Simulation summary

formula & space group & case & theory & remark & result & experiment \\
\hline
TaWRh$_{3}$Co$_{3}$ & P$\bar{4}$m2 & - & DFT (r2SCAN) & doubtful: it includes the strain energy of another functional's geometry & heat of formation -0.2 eV atom⁻¹ & - \\
GeTeSe$_{4}$ & Cmmm & - & DFT (PBEsol) & - & near-Fermi-level density of states (DOS, window half-width ≈ 0.2 eV) 0.625 states/eV per atom & - \\
Ba3SrTe4 & Pm-3m & - & DFT (r2SCAN) & - & theoretical bandgap 2.0 eV & - \\
Cu & Fm-3m & - & PW91 & - & average volume per atom 12 Å³ per atom & volume = 11.81 Å³/atom (diffraction) \\
NaNbO$_{3}$ (sodium metaniobate) & R3m & - & SCAN & doubtful: it includes the strain energy of another functional's geometry & energy difference ΔE with respect to the Pm$\bar{3}$m phase -10.83 meV atom⁻¹ & - \\
PtNi$_{3}$Si$_{4}$ & Pm & P = 2.5 GPa & PET-OMat-S (machine-learned potential) & - & average volume per atom 13 Å³ per atom & - \\
GaBAsSb & R3m & - & PET-OMat-S (machine-learned potential) & - & heat of formation 0.2 eV atom⁻¹ & - \\
Zr$_{2}$TaN$_{3}$ & P$\bar{3}$m1 & - & PET-OMat-S (machine-learned potential) & - & single-crystal elastic constant C44 164.6 GPa; ν$_{H}$ 0.312; longitudinal sound velocity v$_{l}$ (polycrystalline) 6.591 km s⁻¹; aggregate shear-wave velocity V$_{S}$ 3.448 km s⁻¹; elastic Debye temperature θ$_{D}$ 506.8 K & - \\
Ru7Pt3 & Amm2 & - & DFT (PBEsol) & - & average volume per atom 14 Å³ per atom & - \\
In$_{2}$NP & P3m1 & - & CHGNet 0.3.0 (machine-learned potential) & without LO-TO splitting & ω$_{max}$(Γ) 368 cm^-1 & - \\
face-centered cubic aluminium & - & - & PBE+D3(BJ) & - & average volume per atom 16 Å³ per atom & volume = 16.60 Å³/atom (diffraction) \\
MnP-type FeP & Pnma & +2% biaxial strain in the (001) plane & PET-OMat-S (machine-learned potential) & not the ground state & strain energy 10.49 meV atom⁻¹; ⟨σ$_{∥}$⟩ (tension positive) 7.096 GPa & - \\
BaZn$_{2}$PAs & P4mm & - & PET-MAD-S 1.6 (machine-learned potential) & - & average volume per atom 26 Å³ per atom & - \\
CsKO & F$\bar{4}$3m & (111)-plane biaxial strain: +1.6%, cell clamped out of plane & DFT (LDA) & - & wavenumber of the lowest-lying optical phonon at the Brillouin zone centre (negative if imaginary) 123.2 cm^-1; average high-frequency dielectric constant 4.008 & - \\
FeS3SeW & P3m1, no. 156 & pressurized to 1 GPa & rev-vdW-DF2 & - & near-Fermi-level density of states (DOS, window half-width ≈ 0.2 eV) 0.518 states/eV per atom; spin polarization around the Fermi energy -42.83 %; max. atomic spin moment m$_{s}$ 1.508 μB & - \\
w-aluminium nitride & - & - & HSEsol & - & theoretical bandgap 5.8 eV & band gap = 6.0 eV (wurtzite, 300 K) \\